[MACE-MPA-0 (machine-learned potential)] calcite-type InBO3 (space group R-3c): formation energy = -2.2 eV per atom
[PET-OMAD-S (machine-learned potential)] NbTa5C6 (space group No. 164): formation energy = -0.7 eV per atom
[optB88-vdW] HfZrS2Se2 (space group No. 164) (remark: doubtful: it includes the strain energy of another functional's geometry): formation energy = -1.7 eV per atom
[PET-OMAD-S (machine-learned potential)] CdZnGa4O8 (space group F-43m), +3% uniaxial strain along [001]: energy relative to the unstrained cell = 3.243 meV/atom, uniaxial stress, positive in tension = 3.193 GPa
[GGA-PBEsol] Ta2Nb3C5 (space group No. 187), keeping the Ta2Nb3N5 lattice: density of states within about 0.2 eV of the Fermi level = 0.732 states/eV per atom
[LDA] RbGaCuN2 (space group No. 115), +3% strain applied along the [001] axis: volume = 17 Å³ per atom
[GGA-PBEsol] BaCaNb2O6 (space group No. 123), keeping the SrCaNb2O6 lattice: mean distance to the nearest neighbour = 2.151 Å, mean distance from the Ba site to its 12 nearest neighbours = 2.871 Å
[PET-MAD-S 1.6 (machine-learned potential)] Y3Pt2Ga9 (space group No. 71), (100) in-plane biaxial strain of +1%, no out-of-plane cell relaxation: energy relative to the unstrained cell = 2.302 meV/atom, mean in-plane stress, positive in tension = 1.959 GPa
[PET-OMat-S (machine-learned potential)] costibite (cobalt antimony sulfide): volume = 17 Å³ per atom; vs experimental value: volume = 17.15 Å³/atom (diffraction)
[GGA-PBEsol] tungsten(VI) oxide (WO3) (space group No. 221): calculated smallest direct gap = 1.569 eV; vs experimental value: WO3 (P21/c): smallest direct gap = 3.5 eV (direct optical gap, photoelectrochemical)
[SevenNet-l3i5 (machine-learned potential)] Ba2TiWO6 (space group P4/mmm): bulk modulus = 156 GPa
[r²SCAN] HfSnO4 (space group No. 65): mean electronic relative permittivity = 4.246